Calculated properties

Formula & Symmetry & System & Functional & Calculated bandgap [eV] & observed \\
\hline
tetragonal WO₃ & P4/nmm & [001], [110] shear strain component = +1.5% & r2SCAN0 & 2.79 & unstrained WO3 (γ, monoclinic I): band gap = 2.6 eV (298 K) \\
Ba₂IrO₄ (barium iridium oxide) & I4/mmm & +1% biaxial (110) strain at constant perpendicular cell length & DFT-LDA & 0.00 & Ba2IrO4 (I4/mmm): band gap = 0.11 eV (film, 295 K, optical absorption edge) \\
Y₂In₂AlN₅ (yttrium indium aluminum nitride) & R3̄m & - & r2SCAN+D3(BJ) & 1.87 & - \\
MgWO₄ (magnesium tungsten oxide) & Cmcm & - & DFT (PBEsol) & 4.72 & MgWO4 (wolframite, monoclinic, P2/c): band gap = 4.06 eV \\